Computed values

[HSE06] Ba5Ta4O15 in P-3m1 (remark: without LO-TO splitting): highest zone-center phonon = 878 cm-1
[BEEF-vdW] SrGeF6 in Fm-3m (remark: without LO-TO splitting): highest zone-center phonon = 612 cm-1
[PET-OMAD-S (machine-learned potential)] LaCuSi2 in R-3m (remark: without LO-TO splitting): highest zone-center phonon = 284 cm-1
[PBEsol] Al2S3 in R-3 (remark: without LO-TO splitting): highest zone-center phonon = 453 cm-1
[HSE03] YCl in R-3m (remark: without LO-TO splitting): highest zone-center phonon = 259 cm-1
[r2SCAN] InAl3Sb4 in I-42m, +2% biaxial strain in the (100) plane (remark: without LO-TO splitting): highest zone-center phonon = 321 cm-1
[MACE-MPA-0 (machine-learned potential)] V7Pt in I4/mmm (remark: without LO-TO splitting): highest zone-center phonon = 272 cm-1
[rVV10] orthorhombic Sb2Se3 in Pnma, +2% uniaxial strain along [001], other dimensions held (remark: without LO-TO splitting): highest zone-center phonon = 207 cm-1 [lab value: Sb2Se3 (Pnma): highest zone-centre phonon = 213 cm⁻¹ (at 300 K, by Raman spectroscopy, on a single crystal)]
[PBEsol] Mg3Cd5S5Te3 in P3m1 (remark: without LO-TO splitting): highest zone-center phonon = 360 cm-1
[PBEsol] Li2CdSnSe4 in I-42m (remark: without LO-TO splitting): highest zone-center phonon = 358 cm-1
[r2SCAN] RuAgBi2O6 in R3 (remark: doubtful; without LO-TO splitting): highest zone-center phonon = 615 cm-1
[PBEsol] Cr8Al3B in P422, on the lattice of W8Al3B (remark: without LO-TO splitting): highest zone-center phonon = 566 cm-1
[GFN1-xTB (tight binding)] Zr2Se in P-3m1 (remark: without LO-TO splitting): highest zone-center phonon = 151 cm-1
[r2SCAN] MgInAlSe4 in I-4 (remark: without LO-TO splitting): highest zone-center phonon = 366 cm-1
[PET-MAD-S 1.6 (machine-learned potential)] Cu2ZnI4 in I-42m (remark: without LO-TO splitting): highest zone-center phonon = 177 cm-1
[vdW-DF3-opt1] alpha-PtO2 in P-3m1 (remark: without LO-TO splitting): highest zone-center phonon = 562 cm-1 [lab value: highest zone-centre phonon = 560 cm⁻¹ (α, Eg, highest of Raman-active modes only, Raman scattering)]
[PET-MAD-S 1.6 (machine-learned potential)] ScBSe3 in R-3c (remark: without LO-TO splitting): highest zone-center phonon = 718 cm-1
[PBEsol] ScGaAl2N4 in Pmm2, +2% biaxial strain in the (001) plane, other dimensions held (remark: without LO-TO splitting): highest zone-center phonon = 671 cm-1
[HSE06+D3(BJ)] BiScO3 in R-3 (remark: without LO-TO splitting): highest zone-center phonon = 602 cm-1
[r2SCAN] Al3BN2P2 in P-4m2 (remark: without LO-TO splitting): highest zone-center phonon = 731 cm-1
[EAM (force field)] TaPt5 in C2/m, +3% biaxial strain in the (001) plane (remark: without LO-TO splitting): highest zone-center phonon = 155 cm-1
[r2SCAN] L12 CoPt3, +3% biaxial strain in the (001) plane, other dimensions held (remark: without LO-TO splitting): highest zone-center phonon = 173 cm-1
[PBEsol] CdHgIn2F10 in P-1 (remark: without LO-TO splitting): highest zone-center phonon = 538 cm-1
[GFN1-xTB (tight binding)] GeSi5C2 in Amm2 (remark: without LO-TO splitting): highest zone-center phonon = 524 cm-1
[r2SCAN] AgGeSb in P63mc, on the lattice of NaGeSb (remark: without LO-TO splitting): highest zone-center phonon = 182 cm-1
[CHGNet 0.3.0 (machine-learned potential)] MnNb2O6 in C2/m (remark: without LO-TO splitting): highest zone-center phonon = 807 cm-1
[r²SCAN+rVV10] RuSeF in P3m1, on the lattice of RuSF (remark: without LO-TO splitting): highest zone-center phonon = 332 cm-1
[r²SCAN+rVV10] PbBi2S4 in R-3m (remark: without LO-TO splitting): highest zone-center phonon = 260 cm-1
[HSE06] LaNiBi in F-43m, +1.2% shear strain between [001] and [110] (remark: without LO-TO splitting): highest zone-center phonon = 141 cm-1
[PET-OMat-S (machine-learned potential)] FeCo4Pd in P2/m (remark: without LO-TO splitting): highest zone-center phonon = 285 cm-1
[HSE06] BiGeTe2 in R-3m (remark: without LO-TO splitting): highest zone-center phonon = 147 cm-1
[PBEsol] Cd6S3Se2Te in P3m1 (remark: without LO-TO splitting): highest zone-center phonon = 285 cm-1